At the SCAN level, Ni3AlZn2Ga intermetallic in C2/m (remark: doubtful: it includes the strain energy of another functional's geometry) shows an energy of mixing from Ni3Zn3Ga and Ni3Al3Ga in the R-3m structure of 1.882 meV/atom.
At the r²SCAN level, N(C) (site 6 of 8) in W3Si5C8 in Pm (1 of 16 replaced) (remark: doubtful: the cells may differ in a second way, such as a distortion that only some of them made, so their differences needn't come from the stated change) shows a density of states within about 0.4 eV of the Fermi level of 0.253 states/eV per atom.
At the HSE06 level, the (101) surface of Ca9In4 in I4/m (14.7 Å film) shows a work function of 2.64 eV.
According to r²SCAN, Ge(Pb) in pyrite-type PbO2 in Pa-3 (dopant: Ge, 6.25%) has a lattice constant a of 5.322 Å, a mean distance from the doped site to its 6 nearest neighbours of 1.942 Å and a change in volume per atom of -2.479 %.
At the MS2 level, Al(Zn)^0 (next to 3 Al and 9 Zn) in Zn4Al3 intermetallic in P63/m (cell size N_atoms = 28) shows a density of states within about 0.4 eV of the Fermi level of 0.357 states/eV per atom.
According to r²SCAN, Zn(Co) in Co2In3 intermetallic in P-3m1 (1 of 12 replaced) (remark: doubtful: the cells may differ in a second way, such as a distortion that only some of them made, so their differences needn't come from the stated change) has a lattice constant a of 4.428 Å, a lattice constant c of 5.364 Å, a mean distance from the doped site to its 11 nearest neighbours of 2.802 Å and a change in volume per atom of 2.178 %.
According to HSE06, the (101) surface of Cr2CoB2 (chromium cobalt boride) in P4/mbm (9.1 Å thin film) (remark: doubtful: it includes the strain energy of another functional's geometry) has a surface energy of 3.19 J/m².
At the HSE06 level, Sc2SiTe in R-3m shows a density of states within about 0.2 eV of the Fermi level of 0.115 states/eV per atom.
At the WC level, corundum-type In2O3 in R-3c shows a calculated band gap of 1.07 eV. Measurements on it find an optical gap of 3.7 eV (corundum (α)).
According to LDA, V(Cr)^0 (6-fold site) in MgCr5S8 (magnesium chromium sulfide) in I-4m2 (cell size N_atoms = 28) has a density of states within about 0.4 eV of the Fermi level of 0.326 states/eV per atom, a spin polarisation near the Fermi level of 96.95 %, a net spin moment of the cell of 26 μB and a largest spin moment on one atom of 3.535 μB.
According to HSE06, the (110) surface of Mg4ScSe5 (magnesium scandium selenide) in I4/mmm (10.8 Å thin film) has a calculated band gap of 0.00 eV.
According to LDA, the (11-20) surface of SrGeTeO6 in P312 (7.6 Å film) has an electron affinity of 5.29 eV.
According to HSE06, Ag(Ca) (site 2 of 2) in two-layer pseudowollastonite (CaSiO3) (1 of 6 replaced) has a lattice constant a of 11.89 Å, a lattice constant b of 6.797 Å, a lattice constant c of 10.65 Å, a mean distance from the doped site to its 8 nearest neighbours of 2.544 Å and a change in volume per atom of -0.363 %.
At the optB86b-vdW level, Pb7Sn2 intermetallic in P-31m shows an energy of formation of -0.02 eV per atom.
At the B3LYP level, Al(In) in wurtzite InAs (1 of 18 replaced) shows a calculated widest gap near the Fermi level of 0.858 eV and a calculated gap between filled and empty levels of 0.858 eV. As measured, InAs (wurtzite, P63mc) has a band gap of 0.44 eV (nanostructure, 300 K, polarized photocurrent spectroscopy).
According to r²SCAN, Co2PtNi2Al3 in Cmmm has a lattice constant a of 8.194 Å, a lattice constant b of 8.238 Å and a lattice constant c of 2.819 Å.
According to PBEsol, La(Ag)^0 in La5Ag2Zn intermetallic in I4/mcm (cell size N_atoms = 32) has a density of states within about 0.4 eV of the Fermi level of 1.123 states/eV per atom.
At the r²SCAN+rVV10 level, the (010) surface of CaMgNi2In4 intermetallic in Amm2 (8.4 Å thin film) shows a work function of 3.94 eV.
At the rev-vdW-DF2 level, a sheet of 2H-SnS2 in P-3m1 (5 layers) shows an ionization potential of 6.76 eV. Experimentally, SnS2 (P-3m1) has an ionisation energy of 6.54 eV.
At the r²SCAN level, Hf3TaNb3C7 (hafnium tantalum niobium carbide) in Cm shows a density of states within about 0.4 eV of the Fermi level of 0.267 states/eV per atom.
According to r²SCAN, Sc6As2S in C2/m has a lattice constant a of 11.30 Å, a lattice constant b of 3.748 Å, a lattice constant c of 8.650 Å, a density of 4.094 g/cm³, a mean distance to the nearest neighbour of 2.637 Å and a β of the conventional cell of 90.29 °.
According to HSE06, N(i)^0 in tI32-BaGe3 (cell size N_atoms = 32) (remark: doubtful) has a density of states within about 0.4 eV of the Fermi level of 0.285 states/eV per atom.
According to r²SCAN, BaMnFeAs2 in I-4m2 has a lattice constant a of 4.162 Å and a lattice constant c of 12.88 Å.
According to HSE06, Sn(i)^0 in NbSnPtS6 (niobium tin platinum sulfide) in P3m1 (36-atom supercell, elemental reference states) (remark: doubtful: it includes the strain energy of another functional's geometry) has a defect formation energy of 0.53 eV.